Calculated properties

We ran LAK on an isolated sheet of Bi3SbS6 (remark: doubtful: it includes the strain energy of another functional's geometry) and found that its formation energy from the elements is -0.32 eV/atom.

We ran PBEsol on PbGeSSe (space group Pmc21) and found that its unit-cell edge length a is 4.017 angstrom, its unit-cell parameter b is 4.165 angstrom, its c is 11.23 angstrom, its density ρ is 6.912 g/cm³, its ⟨d_NN⟩ is 2.532 angstrom and its shortest Pb–X distance (X in the first shell) is 2.837 angstrom.

We ran MACE-MPA-0 (machine-learned potential) on HgNa2GeO4 (space group Pmm2) and found that its lowest zone-centre optic mode frequency (negative when imaginary) is -320.2 1/cm.

We ran PBEsol on AlPtMo6 (space group Pm-3) and found that its unit-cell edge length a is 4.940 angstrom, its density ρ is 10.99 g/cm³, its ⟨d_NN⟩ is 2.510 angstrom, its shortest Al–X distance (X in the first shell) is 2.752 angstrom and its distance from Al to its farthest first-shell neighbor is 2.752 angstrom.

We ran LAK on Al2V3Ti3C4 (space group P-3m1) (remark: doubtful: it includes the strain energy of another functional's geometry) and found that its formation energy from the elements is -0.73 eV/atom.

When hexagonal InNi2 is calculated with PBE, the formation energy from the elements is -0.03 eV/atom.

We ran PW91 on magnesium germanium nitride (space group P3m1) and found that its calculated bandgap is 0.26 eV. Experimentally, MgGeN2 (Pna21) has a band gap of 4.28 eV (film, optical transmittance).

We ran PBE+U on Tl3MnF6 (space group R-3) and found that its highest spin moment of any atom is 4.670 μB.

When CuAl (space group P63/mmc) is calculated with MACE-MPA-0 (machine-learned potential), the formation energy from the elements is -0.04 eV/atom. When CuAl (η2, C2/m) is measured, the formation enthalpy is -39.9 kJ/mol.

When ZrY2O5 (space group C2/c) (+2.25% biaxial strain in the (001) plane) is calculated with WC, the calculated bandgap is 4.17 eV.

When PdSr2O3 (space group Immm) (+1.2% biaxial strain in the (001) plane) is calculated with PET-OMat-S (machine-learned potential), the atomic volume is 15.8 Å^3/atom. As measured, unstrained PdSr2O3 (Immm) has a volume of 15.10 Å³/atom (diffraction).

We ran PBE on YLF (space group R-3m) and found that its G_H is 21.39 GPa, its VRH Young's modulus is 56.20 GPa, its elastic modulus C11 is 124.5 GPa, its elastic modulus C12 is 47.62 GPa and its elastic modulus C13 is 26.31 GPa. Measurements on LiYF4 (I41/a) find a shear modulus of 32 GPa and a Young's modulus of 75 GPa.

We ran r2SCAN on BiTlO3 (space group Pbcm) (remark: without LO-TO splitting) and found that its highest optical phonon frequency at Γ is 702 1/cm.

We ran PBEsol on CaTiMoO6 (space group P312) (+2% uniaxial strain along [0001], other dimensions held) and found that its strain energy is 1.398 meV per atom and its σ (uniaxial, tension positive) is 2.182 GPa.

When ordered Mg0.5Cd0.5Co2O3 (space group P3m1) (+0.75% biaxial strain in the (0001) plane) is calculated with PBE, the strain along the (0001) plane normal is -0.713 %.

We ran EAM (force field) on Ni3Pd2Fe (space group P4mm) and found that its elastic modulus C44 is 87.16 GPa, its ν_VRH is 0.350, its polycrystalline longitudinal sound velocity is 4.716 km s⁻¹, its v_t (polycrystal) is 2.264 km s⁻¹ and its θ_D from elastic constants is 326.6 K.

We ran AM05 on Sn6Cu5Pd (space group P-3m1) and found that its formation energy from the elements is -0.15 eV/atom.

We ran PBE+D3(BJ) on Al2SrSi2 (space group P-3m1) (-1.5% biaxial strain in the (0001) plane) and found that its average DOS within approximately ±0.2 eV of the Fermi level is 0.102 states/eV per atom.

We ran rev-vdW-DF2 on Sn2SiS4 (space group P21/c) (+4.5% uniaxial strain along [010], other dimensions held) and found that its direction-averaged hole mass m_h (harmonic mean) is 1.818 mₑ, its strain energy is 4.178 meV per atom and its σ (uniaxial, tension positive) is 1.232 GPa.

When cubic perovskite strontium titanate (+1.6% biaxial strain in the (110) plane) is calculated with PBEsol, the lowest zone-centre optic mode frequency (negative when imaginary) is -167.4 1/cm.

When VTi3HfN5 (space group R3m) is calculated with r2SCAN, the average DOS within approximately ±0.2 eV of the Fermi level is 0.483 states/eV per atom.

We ran PBE on Ti3YLa2O9 (space group P-3m1) (at 8 GPa) and found that its calculated bandgap is 0.00 eV.

When MoSiC2 (space group P3m1) is calculated with PET-OMat-S (machine-learned potential), the bulk modulus B_0 is 206 GPa.

When ordered W0.5Mo0.5GeSi (space group Amm2) (+1% biaxial strain in the (001) plane) is calculated with PBE, the strain energy is 3.708 meV per atom and the average in-plane stress (tensile positive) is 4.074 GPa.